Simulation summary

PBE+D3(BJ) gives hexagonal ZnTe (space group P63mc, hexagonal) a V/N of 28.2 Å3/atom. Experiment gives it a volume of 27.59 Å³/atom (diffraction).
GGA-PBE predicts that CoAl7 intermetallic (space group Pmmm, orthorhombic) ((001) biaxial strain, ε = +0.5%) has a V/N of 15.2 Å3/atom.
GGA-PBEsol gives HfGeO4 (space group P-4m2, tetragonal) a V/N of 10.4 Å3/atom. When HfGeO4 (I41/a) is measured, the volume is 10.34 Å³/atom (diffraction).
GGA-PBE predicts that Mo3Hf2SiCN3 (space group Imm2, orthorhombic) has a V/N of 12.9 Å3/atom.
GGA-PBE predicts that Ge2STe (space group Cm) (+1.2% uniaxial strain along [100]) has a V/N of 25.0 Å3/atom.
GGA-PBEsol predicts that Al2GaPAs2 (space group P3m1, trigonal) ((0001) biaxial strain, ε = +2%) has a V/N of 22.6 Å3/atom.
PET-OMAD-S (machine-learned potential) predicts that ordered Ta0.8Nb0.2C (space group I4/mmm, tetragonal) (P = 4 GPa) has a V/N of 10.8 Å3/atom.
GGA-PBE predicts that B6AlSb7 (space group Cm) has a V/N of 19.9 Å3/atom.